First-principles data

ordered In0.5Al0.5N [R3m, No. 160] by PBE -> electron band mass 0.12 m_0
wurtzite zinc sulphide [P63mc, No. 186] by LDA -> electron band mass 0.17 m_0 [experimental value: electron mass 0.28 m_e (experimental value quoted from Madelung's 1992 compilation)]
TlNaO2 [R-3m, No. 166] by PBEsol -> electron band mass 0.23 m_0
TiSiC2 [P3m1, No. 156] by MS2 (remark: doubtful) -> electron band mass 0.31 m_0